Calculated properties

Mo4S3Se4Te (Pm), +0.5% uniaxial strain along [010] by GFN1-xTB (tight binding) (remark: doubtful: it relaxed to a cell whose proportions differ from the given one's by over 8%) => volume 19 Å³ per atom
scandium lead bismuth oxide ScPb2BiO6 (Amm2) by r²SCAN => volume 15 Å³ per atom
hexagonal close-packed zirconium, -1.2% biaxial strain in the (0001) plane by PBEsol => volume 22 Å³ per atom [experiment: unstrained Zr (P63/mmc): volume 23.28 Å³/atom (diffraction)]
PdAuSn8 (C222) by LDA => volume 24 Å³ per atom
barium calcium tin oxide BaCaSn2O6 (P4/mmm) by MACE-MPA-0 (machine-learned potential) => volume 14 Å³ per atom
ordered W0.5Mo0.5N (Imm2), -1.6% biaxial strain in the (010) plane by PBEsol => volume 10 Å³ per atom
LiAgH2O2 (Pm), at 8 GPa by RPBE => volume 10 Å³ per atom
Sn5S2SeTe2 (I4mm) by optB88-vdW => volume 31 Å³ per atom